Q: What does r2SCAN+rVV10 give for rhombohedral Ta₃Co₂Si₂Te₂ (R3m) (remark: the magnetic order is undecided)?
A: The maximum on-site magnetic moment is 0.24 Bohr magnetons, the Js is 0.03 T, the magnitude of the spin polarisation P at the Fermi energy is 2 % and the energy by which FM order is favored over the best competing order is 0.0 meV per magnetic atom.

Task: estimate the HSE06 result for orthorhombic BaNiF₄ (Cmc2₁).
Answer: maximum on-site magnetic moment 1.74 Bohr magnetons, Js 0.00 T and energy by which FM order is favored over the best competing order -27 meV per magnetic atom
Experiment gives it an ordered moment of 2 μB (for Ni, approximate; moments along b axis).

Q: What does r2SCAN+rVV10 give for trigonal SrEu(CO₃)₂ (P3m1) (remark: the magnetic order is undecided)?
A: The maximum on-site magnetic moment is 6.78 Bohr magnetons, the Js is 0.65 T and the energy by which FM order is favored over the best competing order is 0.0 meV per magnetic atom.

Q: What does r2SCAN+U give for tetragonal FeSO₄ (P4₂/mmc)?
A: The maximum on-site magnetic moment is 3.43 Bohr magnetons, the Js is 0.00 T and the energy by which FM order is favored over the best competing order is -7.3 meV per magnetic atom.
Experimentally, FeSO4 (CrVO4 type, Cmcm) has an ordered moment of 4.1 μB (for Fe).

Q: What does r2SCAN+U give for rhombohedral Ba₂Fe₂O₅ (R3̄m)?
A: The maximum on-site magnetic moment is 3.56 Bohr magnetons, the Js is 0.00 T and the energy by which FM order is favored over the best competing order is -258.3 meV per magnetic atom.
In experiments on BaFeO2.5 (monoclinic vacancy-ordered perovskite, P21/c), the ordered moment is 3.8 μB (for Fe, 300 K, neutron powder diffraction).

Q: What does r2SCAN+U give for Ba4Mn2Nb2O11 (C2/m)?
A: The maximum on-site magnetic moment is 3.99 Bohr magnetons, the Js is 0.00 T and the energy by which FM order is favored over the best competing order is -23 meV per magnetic atom.

Q: What does r2SCAN give for tetragonal LaFeN₂ (I4̄2d) (remark: the magnetic order is undecided)?
A: The maximum on-site magnetic moment is 3.22 Bohr magnetons and the Js is 0.00 T.

Q: What does r2SCAN+U give for monoclinic ZnCo(SeO₃)₂ (C2)?
A: The maximum on-site magnetic moment is 2.53 Bohr magnetons, the Js is 0.00 T and the energy by which FM order is favored over the best competing order is -14 meV per magnetic atom.

Q: What does r2SCAN+U give for triclinic Cr₃V₃O₁₀ (P1̄)?
A: The maximum on-site magnetic moment is 2.44 Bohr magnetons, the Js is 0.00 T and the energy by which FM order is favored over the best competing order is -2 meV per magnetic atom.

Task: estimate the r2SCAN result for orthorhombic YCo₂Ni₃Si₃ (Cmcm).
Answer: maximum on-site magnetic moment 1.21 Bohr magnetons, Js 0.00 T, magnitude of the spin polarisation P at the Fermi energy 0.0 % and energy by which FM order is favored over the best competing order -52 meV per magnetic atom

Q: What does r2SCAN give for cubic CrMnRuIn (F4̄3m)?
A: The maximum on-site magnetic moment is 3.80 Bohr magnetons, the Js is 0.04 T, the magnitude of the spin polarisation P at the Fermi energy is 64 % and the energy by which FM order is favored over the best competing order is -433 meV per magnetic atom.

Task: estimate the r2SCAN result for orthorhombic CaCoIr₂B₂ (Cmmm).
Answer: maximum on-site magnetic moment 0.68 Bohr magnetons, Js 0.00 T, magnitude of the spin polarisation P at the Fermi energy 0.0 % and energy by which FM order is favored over the best competing order -15 meV per magnetic atom

Task: estimate the r2SCAN result for EuHfO3 (Pnma).
Answer: maximum on-site magnetic moment 6.71 Bohr magnetons, Js 0.00 T and energy by which FM order is favored over the best competing order -1 meV per magnetic atom

Task: estimate the r2SCAN+rVV10 result for orthorhombic NaVF₃ (Fdd2).
Answer: maximum on-site magnetic moment 2.25 Bohr magnetons, Js 0.00 T and energy by which FM order is favored over the best competing order -37 meV per magnetic atom

Q: What does r2SCAN give for orthorhombic ZrMnFe (Imma)?
A: The maximum on-site magnetic moment is 2.85 Bohr magnetons, the Js is 0.92 T, the magnitude of the spin polarisation P at the Fermi energy is 20 % and the energy by which FM order is favored over the best competing order is 55 meV per magnetic atom.

Task: estimate the r2SCAN result for orthorhombic Re₂FeCoB₂ (Pmc2₁).
Answer: maximum on-site magnetic moment 2.07 Bohr magnetons, Js 0.00 T, magnitude of the spin polarisation P at the Fermi energy 0.0 % and energy by which FM order is favored over the best competing order -27 meV per magnetic atom